DFT results

CdPbS<sub>2</sub> in Amm2 by PBEsol (remark: doubtful: it includes the strain energy of another functional's geometry) → ΔH<sub>f</sub> -0.40 eV atom⁻¹
LuN in Fm-3m by HSE06 → calculated band-gap energy 0.89 eV; vs experiment: band gap = 1.6 eV (rock-salt)
Ta<sub>2</sub>O<sub>5</sub> (ditantalum pentoxide) in Pmm2 by PBE → ΔH<sub>f</sub> -2.81 eV atom⁻¹; vs experiment: Ta2O5 (β, orthorhombic): formation enthalpy = -2047.3 kJ/mol
ZrCr6GaSn5 in P-6m2 by PBE → ΔH<sub>f</sub> 0.06 eV atom⁻¹
geikielite (magnesium titanium trioxide) in R-3 by PET-OMat-S (machine-learned potential) → volume 10.5 Å³/atom; vs experiment: volume = 10.25 Å³/atom (diffraction)
monoclinic zinc tungsten oxide by SevenNet-l3i5+D3(BJ) (machine-learned potential) → volume 11.3 Å³/atom; vs experiment: volume = 11.07 Å³/atom (293 K, diffraction)
Al<sub>2</sub>Cd<sub>2</sub>InO<sub>8</sub>Sc in Pm by HSE06+D3(BJ)-ATM → calculated band-gap energy 3.01 eV
AgK<sub>5</sub>S<sub>3</sub> in P-62m by PBEsol → effective mass of electrons 0.31 m_e
Nb<sub>2</sub>O<sub>8</sub>TiZr in Pmm2 by PBE (remark: doubtful) → density of states within about 0.4 eV of the Fermi energy 0.556 states/eV per atom, spin polarization ratio near the Fermi energy 21.71 %
ordered In<sub>0.75</sub>Al<sub>0.25</sub>N in Pm by PBE (remark: doubtful: the gap is so narrow that the bands may be inverted) → effective mass of electrons 0.06 m_e
Ni3Ag3In2 in R3m, at 20 GPa by PBEsol → density of states within about 0.2 eV of the Fermi energy 0.479 states/eV per atom
AlMoW in I4mm, at the lattice parameters of MoCrAl by PBEsol → density of states within about 0.2 eV of the Fermi energy 0.859 states/eV per atom, average Fermi velocity 3.178 10⁵ m/s
InSe (indium(II) selenide), nanosheet by HSE06 → conduction band minimum below the vacuum level 3.37 eV
Cs<sub>3</sub>NbO<sub>8</sub> in I-42m, at the lattice parameters of Rb<sub>3</sub>NbO<sub>8</sub> by PBE → effective mass of electrons 1.96 m_e
MoNbS<sub>4</sub> in P-6m2, under uniaxial strain of +0.5% in the [1-100] direction by r2SCAN → density of states within about 0.2 eV of the Fermi energy 0.418 states/eV per atom
AlAs<sub>2</sub>Br<sub>2</sub>Nb, nanosheet by PBE (remark: doubtful) → conduction band minimum below the vacuum level 4.84 eV